DFT results

We ran PBEsol on w-BN (+3% uniaxial strain along [0001], other dimensions held) and found that its average distance from each atom to its closest neighbor is 1.564 angstrom, its shortest N nearest-neighbour distance is 1.564 angstrom and its largest N–ligand distance in the first coordination shell is 1.625 angstrom.

We ran PBEsol on MgZn3O4 in Pmm2 and found that its lowest zone-centre optic mode frequency (negative when imaginary) is 92.07 1/cm.

We ran PBEsol on hexagonal Gd2O3 (-1% biaxial strain in the (0001) plane) and found that its length of lattice vector a is 3.668 angstrom, its unit-cell parameter c is 5.902 angstrom, its mass per unit volume is 8.751 g cm⁻³, its average distance from each atom to its closest neighbor is 2.285 angstrom, its shortest Gd nearest-neighbour distance is 2.213 angstrom and its largest Gd–ligand distance in the first coordination shell is 2.572 angstrom. In experiments on unstrained Gd2O3 (Ia-3), the density is 7.41 g/cm³ (288 to 298 K).

We ran TPSS on fcc W (remark: doubtful: the cell is unstable against strain in DFT) and found that its C11 is 59.71 GPa, its C12 is 424.0 GPa and its C44 is -154.9 GPa.

We ran WC on TiMoN2 in P3m1, trigonal (-4.5% biaxial strain in the (10-10) plane) and found that its density of states N(E) averaged over approximately EF ± 0.4 eV is 0.424 states/eV per atom.

We ran rSCAN on CuP2VSe6 in C2, monoclinic and found that its spin polarisation near the Fermi level is 96.35 % and its maximum site-projected spin moment is 2.140 μ_B.

We ran PBEsol on WP in I4_1md, tetragonal (+3% uniaxial strain along [100]) and found that its unit-cell parameter c is 10.98 angstrom, its mass per unit volume is 12.35 g cm⁻³, its average distance from each atom to its closest neighbor is 2.459 angstrom, its shortest W nearest-neighbour distance is 2.457 angstrom, its largest W–ligand distance in the first coordination shell is 2.470 angstrom and its average lateral strain is -1.002 %. When unstrained WP (Pnma) is measured, the density is 12.4 g/cm³.

We ran PBE on low kalsilite (KAlSiO4) (-1% biaxial strain in the (0001) plane) and found that its volume is 14.7 Å3/atom. As measured, unstrained KAlSiO4 (P63) has a volume of 14.35 Å³/atom (diffraction).

We ran LDA (VWN) on CoCuAl2 in Cmme, orthorhombic (+3% biaxial strain in the (001) plane, other dimensions held) and found that its density of states N(E) averaged over approximately EF ± 0.2 eV is 0.138 states/eV per atom.

We ran PBE on CoRhAl2 in P4/mmm and found that its E_f is -0.81 eV per atom.

We ran PBEsol on Ga5P2As2Sb in I-4m2 (+1.2% biaxial strain in the (001) plane) and found that its me* is 0.04 m_0.

When L10 NiFe in P4/mmm (+1% biaxial strain in the (001) plane) is calculated with PBE (remark: without LO-TO splitting), the maximum zone-center phonon frequency (no LO-TO splitting) is 284 1/cm.